DFT results

* tetragonal ordered Ba<sub>0.5</sub>Ca<sub>0.5</sub>NbO<sub>3</sub> (space group No. 123), under biaxial strain of -1.5% in the (001) plane: DFT (PBEsol) (remark: doubtful) density of states N(E) averaged over approximately E<sub>F</sub> ± 0.2 eV 0.242 states/eV per atom
* orthorhombic Pd<sub>3</sub>In<sub>2</sub>CuSn<sub>2</sub> (space group No. 25): DFT (PBEsol) density of states N(E) averaged over approximately E<sub>F</sub> ± 0.2 eV 0.356 states/eV per atom
* tetragonal copper indium oxide (CuInO<sub>2</sub>) (space group No. 99): DFT-LDA cell volume per atom 11.4 A^3/atom; vs measured: CuInO2 (R-3m): volume 13.60 Å³/atom (diffraction)
* cubic Al<sub>4</sub>PN<sub>3</sub> (space group No. 215): DFT (PBE) bulk modulus K 145 GPa
* trigonal GeBi<sub>3</sub>SbS<sub>7</sub> (space group No. 156), under biaxial strain of -1% in the (0001) plane: r2SCAN meta-GGA calculated min. direct gap 0.762 eV
* bcc niobium metal: LAK density of states N(E) averaged over approximately E<sub>F</sub> ± 0.2 eV 1.495 states/eV per atom, mean Fermi speed 5.573 10⁵ m/s
* SnBiInTe<sub>4</sub>, 2D slab: DFT (PBE) average nearest-neighbour interatomic distance 3.069 angstrom, vertical distance between the top and bottom atoms 10.99 angstrom, unit-cell parameter a 4.413 angstrom, mean distance between the indium site and the 6 closest atoms 3.079 angstrom
* monoclinic ordered InGa<sub>0.5</sub>Al<sub>0.5</sub>O<sub>3</sub> (space group No. 8), under uniaxial strain of +0.75% in the [010] direction: MACE-MPA-0 (machine-learned potential) cell volume per atom 12.3 A^3/atom